DFT results

* trigonal CoCu₄Si₃ (P-31m, #162): DFT-PBE formation energy -0.04 eV/atom
* hexagonal cesium manganese iodide (P6₃/mmc, #194): r2SCAN+rVV10 (remark: doubtful: it includes the strain energy of another functional's geometry) formation energy -1.48 eV/atom
* trigonal Ag₃Bi₂SbS₆ (P-3m1, #164): SevenNet-0 (machine-learned potential) formation energy -0.21 eV/atom
* Mn2As (P4/nmm): DFT-PBEsol (remark: doubtful) formation energy -0.13 eV/atom
* A-type yttrium oxide (P-3m1, #164): DFT-PBE formation energy -3.54 eV/atom [expt.: Y2O3 (cubic, Ia-3): formation enthalpy = -1905 kJ/mol, or -3.949 eV/atom (298 K)]
* rutile germanium dioxide (P4₂/mnm, #136): DFT-PBE (remark: doubtful: it includes the strain energy of another functional's geometry) formation energy -1.59 eV/atom [expt.: formation enthalpy = -580.1 kJ/mol (298.15 K)]
* tetragonal Sn₂CTe₂ (I4/mmm, #139): rev-vdW-DF2 formation energy 0.58 eV/atom
* tetragonal FeCo₄Ni₃ (P-4m2, #115): MACE-MPA-0 (machine-learned potential) formation energy -0.01 eV/atom
* rhombohedral AuSbS₂ (R-3m, #166): RPBE (remark: doubtful: it includes the strain energy of another functional's geometry) formation energy 0.14 eV/atom
* orthorhombic Co₂PtRh (Cmmm, #65): PET-OMat-S (machine-learned potential) formation energy -0.01 eV/atom
* monoclinic Li₂YBiS₄ (C2/m, #12): SevenNet-l3i5+D3(BJ) (machine-learned potential) formation energy -1.43 eV/atom
* ilmenite cadmium metastannate: PBE+rVV10L (remark: doubtful: it includes the strain energy of another functional's geometry) formation energy -1.53 eV/atom
* CsRb2Ni3F9 (R-3m): PBE+U formation energy -2.63 eV/atom
* rhombohedral ordered In₁.₅Ga₀.₅O₃ (R3, #146): DFT-PBE formation energy -1.59 eV/atom
* rhombohedral PdNiSi₄ (R-3m, #166): DFT-PBEsol (remark: doubtful: it includes the strain energy of another functional's geometry) formation energy -0.33 eV/atom
* tetragonal ordered GaP₀.₈Sb₀.₂ (I-4m2, #119): BLYP formation energy -0.36 eV/atom
* rhombohedral TiNbCAl (R3m, #160): PET-MAD-S 1.6 (machine-learned potential) formation energy -0.71 eV/atom
* tetragonal TmCr₄Sb₂ (P4₂nm, #102): DFT-PBE formation energy 0.00 eV/atom
* cubic LiCd (Pm-3m, #221): DFT-PBEsol formation energy -0.26 eV/atom
* hexagonal AgIn (P-6m2, #187): MACE-MPA-0 (machine-learned potential) formation energy 0.01 eV/atom
* rhombohedral Ga₃Al₂As₄P (R3m, #160): DFT-PBE formation energy -0.42 eV/atom
* tetragonal NbNiAl₂ (I-4m2, #119): DFT (r2SCAN) formation energy -0.28 eV/atom
* tetragonal La₃RuAl₂O₉ (P4/mmm, #123): vdW-DF (remark: doubtful: it includes the strain energy of another functional's geometry) formation energy -3.00 eV/atom
* triclinic HfPbGeSiO₈ (P-1, #2): DFT (LDA) formation energy -2.46 eV/atom
* monoclinic PtPdNi₂Si₄ (Pm, #6): DFT-PBEsol formation energy -0.61 eV/atom
* orthorhombic ordered Sn₀.₃Ge₀.₃Si₀.₄ (Imm2, #44): LAK formation energy 0.15 eV/atom
* rhombohedral SbGaSe₂Te (R3m, #160): PBE+D3(BJ) formation energy -0.26 eV/atom
* orthorhombic ordered W₀.₂₅Mo₀.₇₅Se₂ (Pmm2, #25): rev-vdW-DF2 formation energy -0.65 eV/atom
* tetragonal In₂AuAlSb₄ (P-4m2, #115): revTPSS (remark: doubtful: it includes the strain energy of another functional's geometry) formation energy 0.08 eV/atom
* trigonal titanium dioxide (P3₁21, #152): DFT-PBEsol formation energy -3.03 eV/atom [expt.: TiO2 (phase not stated): formation enthalpy = -944 kJ/mol (298 K)]
* hexagonal K₅NaSe₃ (P-62m, #189): DFT-PBEsol (remark: doubtful: it includes the strain energy of another functional's geometry) formation energy -0.91 eV/atom
* hexagonal WNbS₂Se₂ (P-6m2, #187): DFT (r2SCAN) (remark: doubtful: it includes the strain energy of another functional's geometry) formation energy -0.89 eV/atom